Simulation summary

FeRh3Al4 in Im-3m was studied in r2SCAN (remark: the magnetic order is undecided), where its highest magnetic moment on any atom equals 0.71 μ_B, its magnetisation μ_0M equals 0.00 T, its absolute spin polarisation at the Fermi level equals 0.00 % and its ferromagnetic stabilization energy relative to the lowest competing magnetic order equals -4 meV per magnetic atom. Within PBEsol+DMFT at 600 K, Sr2HfRuO6 in I4/m is found to have a magnetic-ion character at the poorer band edge in DMFT, set to 0 if gapless or if a wide band determines the gap of 74 %. Within r2SCAN, ZrAuIn in P-62c is found to have a volume of 20 Å^3/atom. strontium thioaluminate (SrAl2S4) in Cccm was studied in r2SCAN, where its D_calc equals 2.70 g/cc, its formation energy with respect to competing phases equals 9 meV atom⁻¹ and its cohesive energy E_c equals 4.66 eV atom⁻¹. Within r2SCAN+rVV10, BaIn2Te2S2 in F222 is found to have a net spin moment of 0.0 μB per atom. Within r2SCAN+U, swedenborgite BaCaFe4O7 in Pna21 is found to have a calculated energy band gap of 1.7 eV. CuGaCr4Se8 in F-43m was studied in r2SCAN, where its calculated energy band gap equals 0.0 eV. The (101) surface of MAB phase Mn2AlB2 in Cmmm was studied in r2SCAN, where its E_vac − E_F equals 4.8 eV. LiLaRh2As2 in P-3m1 was studied in r2SCAN, where its net spin moment equals 0.0 μB per atom. Within r2SCAN+U, mullite-type Bi2Fe2Al2O9 is found to have a calculated energy band gap of 3.3 eV. Within r2SCAN+rVV10, the (111) surface of antifluorite Na2S in Fm-3m is found to have an ionisation energy of 4.2 eV. Within r2SCAN, ZrCuIn in F-43m is found to have an E(ZrBeSi-type) − E(this structure) of 49 meV atom⁻¹. Within r2SCAN, strontium yttrium tantalate (Sr2YTaO6) in I4/m is found to have a ΔE_f of -3.5 eV atom⁻¹. Tl4GeS4 in Cc was studied in AMSET (on r2SCAN's bands) (remark: without piezoelectric scattering), where its μ_e in the photovoltaic cell equals 5.4 cm²/(V s) and its μ_h in the photovoltaic cell equals 2.2 cm²/(V s). Within G₀W₀@r2SCAN, with the vacuum from r2SCAN, the (10-10) face of aluminum nitride (AlN) is found to have an ionization energy (G0W0) of 7.48 eV and a depth of the G0W0 quasiparticle conduction band edge below the vacuum level of 1.11 eV. In the lab, AlN (P63mc) shows an ionisation energy of 9.5 eV (air-exposed epitaxial film, unchanged after sputter and anneal, synchrotron ARUPS) and an electron affinity of 1.9 eV. Within r2SCAN+rVV10, AcBiSe in P4/nmm is found to have a ΔE_f of -1.7 eV atom⁻¹. FeCoB2 in Pmc21 was studied in the RPA on formation and cohesion (on r2SCAN's orbitals), where its RPA cohesive energy equals 5.14 eV atom⁻¹. Ti3C2N in Immm was studied in r2SCAN+DMFT at 600 K with a fixed double counting, where its magnetic-ion character at the poorer band edge in DMFT, set to 0 if gapless or if a wide band determines the gap equals 0.00 %. Within r2SCAN, delafossite CuAlO2 in R-3m is found to have a volume of 10 Å^3/atom. In the lab, it shows a volume of 10.04 Å³/atom (diffraction). Within r2SCAN, VCoSi in Pnma is found to have a ΔE_f of -0.6 eV atom⁻¹. Within the RPA on formation and cohesion (on r2SCAN's orbitals), magnesium zirconate (MgZrO3) in R-3 is found to have a RPA cohesive energy of 6.30 eV atom⁻¹. Within r2SCAN+rVV10, Na2Sn2S5 in C2/c is found to have a net spin moment of 0.0 μB per atom. Within r2SCAN, Cs2LiAlF6 in P-3m1 is found to have a volume of 16 Å^3/atom. β-nickel oxalate (transition: Néel) was studied in HSE06 fit to orders, Monte Carlo, where its Néel temperature from HSE06 energy mapping equals 43 K.